[PET-OMat-S (machine-learned potential)] Au7 Cu1 (No. 69): volume per atom = 17.3 Å3/atom
[GGA-PBEsol] Fr4NaAg3S4 (C2/m), at 1 GPa: volume per atom = 32.1 Å3/atom
[r²SCAN] Bi4 Co1 P4 Rh3 (No. 1): volume per atom = 19.2 Å3/atom
[GGA-PBEsol] Ni1 S3 Y1 (No. 62), under biaxial strain of -1% in the (001) plane: volume per atom = 16.9 Å3/atom
[GGA-PBEsol] Co4Al3Ge (Pmmm), -3% uniaxial strain along [001]: volume per atom = 11.3 Å3/atom
[GGA-PBEsol] germanium diselenide (GeSe2) (No. 60): volume per atom = 22.6 Å3/atom
[r²SCAN] Al2 As6 Ga1 In3 (No. 8), under biaxial strain of +1.2% in the (001) plane: volume per atom = 25.9 Å3/atom
[rev-vdW-DF2] H2 N1 Tl1 (No. 11), under biaxial strain of +1.5% in the (001) plane (remark: doubtful: a label or description may not fit the structure that was computed): volume per atom = 14.1 Å3/atom
[r²SCAN] Sb2InSn (P4/mmm): volume per atom = 28.5 Å3/atom
[PET-MAD-S 1.6 (machine-learned potential)] Ag4 Ca2 Ga3 Mg1 (No. 115): volume per atom = 20.9 Å3/atom
[optB88-vdW] O6 Pt1 Sn1 Sr2 (No. 225): volume per atom = 13.5 Å3/atom
[r²SCAN+D3(BJ)] 4Hb-tantalum disulfide (No. 194), under uniaxial strain of +3% in the [1-100] direction: volume per atom = 19.5 Å3/atom; vs measured: unstrained TaS2 (Fmm2): volume = 35.06 Å³/atom (diffraction)